{"formula": "V₂AsP", "sg": "Amm2, orthorhombic", "xc": "LAK", "remark": "doubtful: it includes the strain energy of another functional's geometry", "formation energy [eV/atom]": -0.58}
{"formula": "rock-salt titanium(IV) carbide", "xc": "r2SCAN+rVV10", "computed band gap [eV]": 0.00}
{"formula": "CrCl3", "sg": "C2/m", "xc": "DFT (LDA)", "largest spin moment on one atom [μB]": 2.633, "observed": "CrCl3 (vacancy-ordered CdCl2 type): ordered moment 3 μB (for Cr)"}
{"formula": "zirconium(IV) telluride", "sg": "P-3m1, trigonal", "case": "2D sheet, 1 layer thick", "xc": "PBE+D3(BJ)", "mean distance to the nearest neighbour [Å]": 2.892, "height between the outermost atoms [Å]": 3.659, "lattice constant a [Å]": 3.880}
{"formula": "MgZn2S2Se", "sg": "I-4m2", "case": "(100) surface, 4.0 Å film", "xc": "HSE06@PBE", "electron affinity [eV]": 3.01}
{"formula": "(110)-oriented MgZnO₂ surface", "sg": "P4/mmm, tetragonal", "case": "film thickness 6.4 Å", "xc": "DFT-PBEsol", "mean distance to the nearest neighbour [Å]": 2.108, "distance between the film's outermost nuclei [Å]": 4.340, "shortest distance between two atoms [Å]": 2.089}
{"formula": "(100)-oriented silicon(IV) oxide surface", "sg": "Pna2₁, orthorhombic", "case": "film thickness 5.1 Å", "xc": "Vashishta (force field)", "remark": "doubtful: this method may have relaxed the cell to another structure than the given one", "surface energy [J/m2]": 0.42, "observed": "SiO2 (amorphous): mean surface energy 0.26 J/m² (siloxane (Si-O-Si) surface)"}
{"formula": "Ga4As3P", "sg": "Cm", "case": "neutral Ga vacancy (site 2 of 4), 32-atom cell", "xc": "PBE+D3(BJ)", "computed widest gap near the Fermi level [eV]": 0.560, "computed gap between filled and empty levels [eV]": 0.000, "observed": "Ga4As3P (alloy, F-43m): band gap 1.72 eV (film, photoluminescence)"}